CoTeI (Pmmn), sheet, 1 layer by r²SCAN+rVV10 => DOS within ~0.2 eV of E_F 0.308 states/eV per atom
Ba1 Ca1 Sb1 (100) (P4/nmm), d_slab = 12.3 Å by vdW-DF3-opt1 => surface energy σ 0.57 J/m²
Au2 In1 La1 (10-10) (P6_3/mmc), d_slab = 12.5 Å by r2SCAN => surface energy σ 1.08 J/m²
As2 Cr1 (100) (C2/m), d_slab = 7.6 Å by r2SCAN => net spin moment 0.52 μB/atom
Mg5RhCu4 (P4/mmm) by r2SCAN => DOS within ~0.4 eV of E_F 0.294 states/eV per atom
In1 N3 Sc1 Y1 (C2), Ti(In) (site 1 of 2), 1 in every 6 substituted by PBEsol => calculated max. energy gap near E_F 1.057 eV, calculated highest occupied to lowest unoccupied eigenvalue gap 0.000 eV
CsGaSe2 (C2) by DD-PBE0 => calculated max. energy gap near E_F 4.275 eV, calculated highest occupied to lowest unoccupied eigenvalue gap 4.275 eV
Al3 Ga2 Ru1 Sc3 (P-62m) by HSE06 => calculated bandgap 0.00 eV
Ga4 Ir1 Pd3 Y2 (P-4m2), Ag(Ir), 1 in every 4 substituted by LDA => DOS within ~0.4 eV of E_F 0.564 states/eV per atom
Cd4 Mg1 Se5 (010) (Cm), d_slab = 4.3 Å by r²SCAN+D4 => electron affinity χ 3.61 eV
Mg2 Pt1 S4 (Imma) by v2-sregTM (remark: doubtful: the gap is so narrow that the bands may be inverted) => directional harmonic mean hole mass ⟨1/m_h*⟩⁻¹ 0.858 mₑ
Ga1 Sc1 Ta1 (001) (P4/nmm), d_slab = 14.9 Å by HSE06 (remark: doubtful: it includes the strain energy of another functional's geometry) => surface energy σ 1.00 J/m²
Fe4 Ge2 Lu1, (100)-oriented film, about 10 Å thick, with tin in place of the outermost germanium by r2SCAN (remark: doubtful) => E_vac − E_F 4.53 eV
chalcopyrite-type ZnGeP2, Rh(Ge), 1 in every 10 substituted by r2SCAN => cell parameter a 5.415 Å, length of lattice vector c 10.80 Å, average distance from the dopant site to its 4 nearest neighbors 2.272 Å, atomic volume change ΔΩ/Ω_0 -0.493 %
Ge1 In1 Na1 (F-43m), Hg(Na), 1 in every 8 substituted by SevenNet-0 (machine-learned potential) => energy of substitution 0.69 eV
N1 O2 Sr1 Ta1 (I4cm), Ba(Sr), 1 in every 8 substituted by optB88-vdW => calculated max. energy gap near E_F 1.421 eV, calculated highest occupied to lowest unoccupied eigenvalue gap 1.421 eV [measured: undoped N1 O2 Sr1 Ta1 (alloy, I4/mcm): band gap 2.16 eV (diffuse reflectance)]